Lu3YSn2C2 (lutetium yttrium tin carbide) [P3m1]
functional: DFT (r2SCAN)
average volume per atom: 21.0 Å^3/atom

BaCu9P2 (barium copper phosphide) [I4/mmm]
functional: DFT (r2SCAN)
average volume per atom: 14.8 Å^3/atom

SrSb2SeF [Cmcm]
functional: rev-vdW-DF2
average volume per atom: 25.8 Å^3/atom

CaCu2P2 (calcium copper phosphide) [P-3m1]
functional: DFT (r2SCAN)
average volume per atom: 17.3 Å^3/atom

V3PtO [Pm-3m]
functional: DFT (r2SCAN)
average volume per atom: 12.6 Å^3/atom

SrZnBi2 intermetallic [I4/mmm]
functional: DFT (r2SCAN)
average volume per atom: 30.0 Å^3/atom

Na7SbS6 [R3]
functional: DFT (r2SCAN)
average volume per atom: 24.9 Å^3/atom

RbZn4As3 (rubidium zinc arsenide) [R-3m]
functional: r²SCAN+rVV10
average volume per atom: 22.1 Å^3/atom
observed: RbZn4As3 (P4/mmm): volume 22.52 Å³/atom (200 K, diffraction)